{"formula": "HoAl3", "sg": "R-3m", "xc": "PBE", "average volume per atom [Å3/atom]": 19.3, "measured": "volume 18.98 Å³/atom (diffraction)"}
{"formula": "ZrFe₄Co₆Au", "sg": "P4/mmm, tetragonal", "xc": "PBE", "volumetric mass density [g/cc]": 9.47, "energy relative to competing phases [meV per atom]": 53, "E_coh per atom [eV atom⁻¹]": 5.03, "N(EF) [per eV per atom]": 0.40}
{"formula": "Na₂Ti₆O₁₃", "sg": "C2/m, monoclinic", "xc": "r2SCAN", "calculated band gap [eV]": 3.46, "measured": "band gap 3.5 eV (powder)"}
{"formula": "Ac₂Mg₃N₄", "sg": "P3̄m1, trigonal", "xc": "r2SCAN", "total magnetic moment per atom [μ_B/atom]": 0.00}
{"formula": "BaZnPb", "sg": "P63/mmc", "xc": "r2SCAN", "total magnetic moment per atom [μ_B/atom]": 0.00}
{"formula": "chalcopyrite CuAlS₂", "sg": "I4̄2d, tetragonal", "xc": "an optimally tuned hybrid (PBE-based)", "optimally tuned αSR [%]": 26.1, "spread of the Wannier function used for tuning [Å²]": 2.91}
{"formula": "CrSb₃O₆", "sg": "Ima2, orthorhombic", "xc": "r2SCAN+U", "volumetric mass density [g/cc]": 5.13, "energy relative to competing phases [meV per atom]": 107}
{"formula": "W6PdAl3", "sg": "P4/mmm", "xc": "PBE", "calculated band gap [eV]": 0.00}
{"formula": "K₂FeAuF₆", "sg": "Fm3̄m, cubic", "case": "transition: Néel", "xc": "r2SCAN+U fit to orders", "Weiss constant from a fit to ordered spin states [K]": -114, "magnon bandwidth from energy mapping [meV]": 10, "spin-wave velocity (total-energy mapping) [km s⁻¹]": 6.4}
{"formula": "ZnMo3Se4", "sg": "P1", "xc": "HSE06", "calculated minimum direct energy gap [eV]": 1.56}
{"formula": "BePdBr₄", "sg": "C2/c, monoclinic", "xc": "HSE06+D3", "calculated band gap [eV]": 2.40}
{"formula": "Mg3Ni5Ga2H3", "sg": "Amm2", "xc": "r2SCAN", "heat of formation [eV atom⁻¹]": -0.24}
{"formula": "Na4Sr2SnAs4", "sg": "P63cm", "xc": "r2SCAN+rVV10", "heat of formation [eV atom⁻¹]": -0.82}
{"formula": "ScCrAl", "sg": "Imma, orthorhombic", "xc": "PBE", "calculated band gap [eV]": 0.00}
{"formula": "Rb3NbO2(O2)2", "sg": "P1", "xc": "r2SCAN", "average volume per atom [Å3/atom]": 19.4}
{"formula": "fluorite-type PtGa₂", "sg": "Fm3̄m, cubic", "xc": "r2SCAN", "volumetric mass density [g/cc]": 10.63, "E_coh per atom [eV atom⁻¹]": 4.42, "N(EF) [per eV per atom]": 0.36}
{"formula": "cubic ReO₃", "xc": "r2SCAN", "modulus of rigidity (G) [GPa]": 138, "modulus of elasticity [GPa]": 353, "measured": "shear modulus 110.4 GPa (cubic, 300 K, Hill average from single-crystal elastic constants, ultrasonic pulse)"}
{"formula": "Na7CuF9", "sg": "R3m", "xc": "r2SCAN", "calculated band gap [eV]": 1.12}
{"formula": "NaNbTe₂", "sg": "P6₃/mmc, hexagonal", "xc": "r2SCAN+rVV10", "volumetric mass density [g/cc]": 6.15, "energy relative to competing phases [meV per atom]": -1, "E_coh per atom [eV atom⁻¹]": 3.99}
{"formula": "Sr₂CuWO₆", "sg": "I4/m, tetragonal", "xc": "r2SCAN+rVV10", "volumetric mass density [g/cc]": 7.02}
{"formula": "ZrSnCl₆", "sg": "P31c, trigonal", "xc": "G0W0 from r2SCAN", "offset of the lowest direct bandgap above the fundamental bandgap in one-shot GW before excitonic corrections [eV]": 0.03}
{"formula": "Na₂ScInBr₆", "sg": "C2/m, monoclinic", "xc": "HSE06", "calculated band gap [eV]": 2.48}
{"formula": "KAu3Sn2", "sg": "Cmcm", "xc": "r2SCAN", "heat of formation [eV atom⁻¹]": -0.20}
{"formula": "KCaH₃", "sg": "Pnma, orthorhombic", "xc": "r2SCAN", "average volume per atom [Å3/atom]": 17.5}